{"formula": "ordered CsCl₀.₆Br₀.₄", "sg": "Cmmm, #65", "case": "neutral vacant Br site (Va_Br), 30-atom cell", "xc": "DFT-PBEsol", "calculated maximum bandgap in the neighbourhood of the Fermi energy [eV]": 3.592, "calculated energy gap between occupied and unoccupied states [eV]": 0.000}
{"formula": "Ga₂Al₂GeO₈", "sg": "Cm, #8", "case": "neutral vacant Al site (Va_Al) (6-fold site), 26-atom cell", "xc": "DFT-PBE", "calculated maximum bandgap in the neighbourhood of the Fermi energy [eV]": 2.489, "calculated energy gap between occupied and unoccupied states [eV]": 0.066}
{"formula": "BaMn₂Sb₂", "sg": "I4/mmm, #139", "case": "neutral vacant Sb site (Va_Sb), 25-atom cell", "xc": "PBE0", "calculated maximum bandgap in the neighbourhood of the Fermi energy [eV]": 0.933, "calculated energy gap between occupied and unoccupied states [eV]": 0.933, "M_tot per cell [μB]": 1, "maximum spin magnetic moment on a single atom [μB]": 4.447, "experiment": "undoped BaMn2Sb2 (tetragonal ThCr2Si2-type, I4/mmm): band gap 0.41 eV (four-probe electrical resistivity)"}
{"formula": "MgTe", "sg": "Cmc2₁, #36", "case": "As substitutional on Te (As_Te), under +1.5% of biaxial strain in the (10-10) plane, 1 in 16", "xc": "DFT-PBE", "calculated maximum bandgap in the neighbourhood of the Fermi energy [eV]": 1.883, "calculated energy gap between occupied and unoccupied states [eV]": 0.086, "experiment": "undoped MgTe (F-43m): band gap 3.6 eV"}
{"formula": "Ga₂AlP₃", "sg": "P3m1, #156", "case": "neutral P on the Al site (P_Al) (site 2 of 2), 36-atom cell", "xc": "HSE06@PBE", "calculated maximum bandgap in the neighbourhood of the Fermi energy [eV]": 0.757, "calculated energy gap between occupied and unoccupied states [eV]": 0.370}
{"formula": "Li₂NbBiO₆", "sg": "R3̄, #148", "case": "W substitutional on Nb (W_Nb), 1 in 4", "xc": "DFT-PBEsol", "remark": "doubtful", "calculated maximum bandgap in the neighbourhood of the Fermi energy [eV]": 0.874}
{"formula": "Sr₂TiSnO₆", "sg": "C2/m, #12", "case": "neutral vacant O site (Va_O) (5-fold site), 30-atom cell", "xc": "DFT-PBE", "calculated maximum bandgap in the neighbourhood of the Fermi energy [eV]": 2.107, "calculated energy gap between occupied and unoccupied states [eV]": 2.107}
{"formula": "Al₆P₅N", "sg": "P31m, #157", "case": "S substitutional on P (S_P) (site 1 of 2), 1 in 15", "xc": "DFT-PBE", "calculated maximum bandgap in the neighbourhood of the Fermi energy [eV]": 1.671, "calculated energy gap between occupied and unoccupied states [eV]": 0.000}
{"formula": "ordered WS₀.₅Se₁.₅", "sg": "Pmn2₁, #31", "xc": "hybrid DFT (HSE06)", "remark": "doubtful: the step to a band edge, which was taken from another method's bands, may not hold here", "calculated maximum bandgap in the neighbourhood of the Fermi energy [eV]": 1.431, "calculated energy gap between occupied and unoccupied states [eV]": 1.431}
{"formula": "ordered CdS₀.₅Se₀.₅", "sg": "P3m1, #156", "xc": "DFT (r2SCAN)", "calculated maximum bandgap in the neighbourhood of the Fermi energy [eV]": 1.163, "calculated energy gap between occupied and unoccupied states [eV]": 1.163}
{"formula": "molybdenite (MoS₂)", "sg": "P6₃/mmc, #194", "case": "neutral vacant S site (Va_S), 24-atom cell", "xc": "non-SCC DFTB+LJ (tight binding)", "calculated maximum bandgap in the neighbourhood of the Fermi energy [eV]": 0.562, "calculated energy gap between occupied and unoccupied states [eV]": 0.562}
{"formula": "SrCu₂O₂", "sg": "I4₁/amd, #141", "case": "N substitutional on O (N_O), 12.5% N", "xc": "DFT-PBE", "calculated maximum bandgap in the neighbourhood of the Fermi energy [eV]": 1.581, "calculated energy gap between occupied and unoccupied states [eV]": 0.000, "experiment": "SrCu2O2 (I41/amd): band gap 3.2 eV (p-type)"}